[DFT (r2SCAN)] demicheleite-(Cl) (bismuth sulfide chloride): lattice parameter along the a axis = 7.812 Å, unit-cell parameter b = 4.000 Å, unit-cell parameter c = 10.463 Å [experiment: a = 7.75, b = 3.994, c = 9.976 Å (powder X-ray diffraction, on the paper's own axes)]
[B3LYP] K2CuNbS4 [Fddd], on the r2SCAN+rVV10 structure: calculated minimum direct band gap = 3.59 eV
[optB88-vdW] L12 TaRh3 [Pm-3m]: volume per atom = 14.7 Å^3/atom [experiment: volume 14.38 Å³/atom (diffraction)]
[B3LYP] CsLaP4O12 [P2_1], single point on the r2SCAN geometry: calculated minimum direct band gap = 7.44 eV
[PBE+D3] CoCO3 (cobalt(II) carbonate) [R-3c] (remark: D3 may have made this false): elastic stiffness coefficient c33 = 151 GPa, elastic stiffness coefficient c44 = 48.7 GPa, elastic stiffness coefficient c66 = 63.6 GPa
[hybrid DFT (HSE06)] CsNO3 (cesium nitrate) [P3_1]: calculated minimum direct band gap = 5.55 eV
[revTPSS] hafnium indium carbide MAX phase: volume per atom = 17.3 Å^3/atom
[revTPSS] rock-salt lanthanum monoselenide [Fm-3m]: ΔH_f = -2.10 eV per atom [experiment: formation enthalpy -405 kJ/mol (cubic, 298 K)]
[r2SCANh] monoclinic bismuth iron molybdate (remark: in its own antiferromagnetic order): magnetization M = 0.00 μ_B/atom
[rVV10] Ti3SiC2 [P63/mmc]: orientation-averaged shear modulus G = 135 GPa, tensile modulus (isotropic) = 324 GPa, Poisson's ratio (polycrystalline average) = 0.198, elastic stiffness coefficient c11 = 351 GPa, elastic stiffness coefficient c12 = 85.1 GPa, elastic stiffness coefficient c13 = 98.9 GPa [experiment: shear modulus 133 GPa (approximate), Young's modulus 343 GPa (300 K, resonant ultrasound spectroscopy), Poisson's ratio 0.2 (298 K)]
[rVV10] beta-gallium(III) oxide [C2/m]: calculated minimum direct band gap = 1.77 eV [experiment: smallest direct gap 4.9 eV (β, ARPES)]
[DFT (r2SCAN)] gamma′-Ni3Al [Pm-3m]: lattice parameter along the a axis = 3.532 Å [experiment: a = 3.566 Å (L1_2)]